Crystal  Space group  Case  Method  Calculated energy gap [eV]  observed
PdICl  P21/c, No. 14  -  HSE06  1.70  -
I-gold(I) bromide  -  -  HSE06  2.45  -
KNaCa3Sn2  R3m  -  HSE06  0.77  -
Hf6NiGe2  I4/m, No. 87  -  r2SCAN  0.00  -
Rb2Li4Te3  I4/mmm, No. 139  -  DD-r²SCANH with spin-orbit coupling  3.85  -
Ba4Bi2O9  P-3m1, No. 164  -  HSE06  1.57  -
YbF2  Fm-3m  no spin  r²SCANh  0.66  -
α-MoO3  Pnma  -  DD-r²SCANH with spin-orbit coupling  3.88  band gap = 2.8 eV (powder, diffuse reflectance)
Cs4NiPtSb4  C2/m  -  HSE06  1.31  -
ordered Mg0.5Cd0.5S  Cmmm, No. 65  -  r²SCAN+rVV10  2.71  -
SrLu2O2F4  Pm  -  r²SCAN+rVV10  3.91  -
MgPtF6  R-3, No. 148  -  HSE06  4.73  -
RbKCa2P2  P4/nmm, No. 129  -  HSE06  2.44  -
LiCaYF6  I41/a, No. 88  -  r2SCAN  8.35  -
Cs2CuInCl6  Imm2, No. 44  -  HSE06  1.95  -
Cs3Zn4Sb5O18  P-1  -  HSE06  3.71  -
FeRu3  P63/mmc, No. 194  -  r2SCAN  0.00  -
BaAgBr3  Pnma  -  HSEsol  3.03  -
LaCo3Cu2As3  Cmcm, No. 63  no spin  r2SCAN  0.00  -
Sr2CaWO6  P21/c, No. 14  -  r2SCAN  3.59  band gap = 3.6 eV (powder, diffuse reflectance)
LuSbO4  I41/a  -  G0W0 with spin-orbit coupling  4.69  -
CdZn3Te4  I-42m  -  HSE06  1.93  -
CsTl2Br3  P-3m1, No. 164  -  HSE06  3.86  -
Na2MnCl5  C2/m, No. 12  -  r²SCAN+U  1.28  -